Simulation summary

ordered AlAs₀.₅P₀.₂₅Sb₀.₂₅ [I4̄]
functional: GFN1-xTB (tight binding)
remark: without LO-TO splitting
top zone-centre optical mode: 401 cm⁻¹

ordered Cd₀.₅Zn₀.₅S₀.₂₅Te₀.₇₅ [P3m1]
functional: DFT (PBEsol)
frequency of the lowest Γ-point optical mode (negative values denote imaginary frequencies): 22.93 cm⁻¹

Ba₂FeO₆Ti [Fm3̄m]
functional: HSE06 hybrid DFT
density of states within about 0.2 eV of the Fermi energy: 0.119 states/eV per atom
spin polarisation near the Fermi level: 99.97 %
maximum local spin moment: 3.818 μB

Hg6ZnS2Se5 [R3m]
functional: PET-OMAD-S (machine-learned potential)
average volume per atom: 26.8 Å3/atom

CaLa₂O₆Sn [R3̄]
functional: PET-OMAD-S (machine-learned potential)
frequency of the lowest Γ-point optical mode (negative values denote imaginary frequencies): 44.98 cm⁻¹

rock salt CZr, -3% isotropic strain within the (110) plane
functional: PET-OMAD-S (machine-learned potential)
average volume per atom: 12.2 Å3/atom
experimental value: unstrained CZr (Fm-3m): volume = 12.98 Å³/atom (298 K, diffraction)

AgHSZn [R3̄m]
functional: r2SCAN+D3(BJ)-ATM+SOC
formation enthalpy: -0.20 eV per atom

V5Pt [P-1]
functional: BLYP
density of states within about 0.4 eV of the Fermi energy: 0.929 states/eV per atom

NbMn4Cd [F-43m]
functional: HSE06 hybrid DFT
density of states within about 0.2 eV of the Fermi energy: 0.370 states/eV per atom
spin polarisation near the Fermi level: 37.52 %
maximum local spin moment: 4.067 μB

ordered Ba₀.₅Ca₀.₅Pd₂Zn₂ [Cmmm]
functional: MACE-MPA-0 (machine-learned potential)
compression modulus: 60 GPa

ordered MgSn₀.₅Si₀.₅N₂ [I4̄2m], -4.5% axial strain along [100] at fixed cross-section
functional: PBEsol+D3(BJ)
theoretical min. direct gap: 2.174 eV

Br₄CdCl₂IrRb [C2]
functional: HSE06 hybrid DFT
Br–neighbour distance averaged over the 2 closest atoms: 2.633 angstrom

Co₃CuNb₂ [R3̄m]
functional: HSE06 hybrid DFT
theoretical bandgap energy: 0.00 eV

rock salt CHf, uniaxial [110] strain of +1%
functional: DFT (PBEsol)
frequency of the lowest Γ-point optical mode (negative values denote imaginary frequencies): 437.3 cm⁻¹
electron-phonon interaction constant lambda: 0.186
average distance an electron travels between collisions at 300 K: 22.33 nm

Ba₂La₂O₂S₃ [C2/m]
functional: r2SCAN+D3(BJ)-ATM
theoretical bandgap energy: 2.65 eV

AlMgSrZn [F4̄3m], P = 1.5 GPa
functional: DFT (PBEsol)
average volume per atom: 22.0 Å3/atom

Cs4SeTe [P4/mmm]
functional: PET-MAD-S 1.6 (machine-learned potential)
Hill shear modulus: 3.91 GPa
VRH-averaged elastic modulus E: 10.57 GPa
single-crystal elastic constant C11: 20.17 GPa
single-crystal elastic constant C12: 8.10 GPa
single-crystal elastic constant C13: 7.24 GPa
single-crystal elastic constant C33: 19.96 GPa

B₂BaO₆Pb [R3̄], +2% isotropic strain within the (101̄0) plane
functional: HSE06 hybrid DFT
theoretical bandgap energy: 3.35 eV

Ba2Sr2CaO5 [Cm]
functional: r2SCAN meta-GGA
density: 5.212 g/cm3
average nearest-neighbor distance: 2.502 angstrom
unit-cell edge length a: 11.71 angstrom
b: 5.274 angstrom
c: 8.294 angstrom
β (conventional cell): 134.8 degrees

B-O₅Ta₂, P = 3 GPa
functional: r2SCAN meta-GGA
remark: without LO-TO splitting
top zone-centre optical mode: 965 cm⁻¹

NiSbSc₂ [Amm2]
functional: DFT (PBEsol)
formation enthalpy: -0.69 eV per atom

ordered Cs₀.₅Rb₀.₅HBr₂ [I422], keeping the CsRbH₂Cl₄ lattice
functional: HSE06 hybrid DFT
theoretical bandgap energy: 5.82 eV

rock salt CdS [Fm3̄m], -1% isotropic strain within the (110) plane
functional: r2SCAN meta-GGA
average volume per atom: 20.0 Å3/atom
experimental value: unstrained CdS (F-43m): volume = 24.81 Å³/atom (diffraction)

CsCdCl2Br [P4/mmm]
functional: r2SCAN meta-GGA
low-frequency dielectric constant: 11.2

AuBa₂CuO₄ [P4/mmm], -1% isotropic strain within the (100) plane
functional: r2SCAN meta-GGA
density of states within about 0.2 eV of the Fermi energy: 0.473 states/eV per atom
spin polarisation near the Fermi level: -58.49 %
maximum local spin moment: 0.171 μB
average of the two in-plane principal stresses (tension taken as positive): -1.495 GPa

Al5P3Sb2 [I-4m2]
functional: r2SCAN meta-GGA
remark: doubtful
electron effective mass m*: 0.49 m0

BrF₄I₃Pb₄ [I4mm]
functional: rVV10
formation enthalpy: -1.80 eV per atom

PdPt₃ [I4/mmm]
functional: HSE06 hybrid DFT
theoretical bandgap energy: 0.00 eV

Co₅Mn [P6̄2m]
functional: r2SCAN meta-GGA
magnetic moment per atom: 2.09 Bohr magnetons per atom

LaBi2O4Cl [P4/mmm]
functional: DFT (PBEsol)
frequency of the lowest Γ-point optical mode (negative values denote imaginary frequencies): 51.09 cm⁻¹

AgMg₃Pt₂ [P4/mmm]
functional: r2SCAN+rVV10
density of states within about 0.2 eV of the Fermi energy: 0.247 states/eV per atom

GeSnS2 [C2/m]
functional: HSE06 hybrid DFT
formation enthalpy: -0.23 eV per atom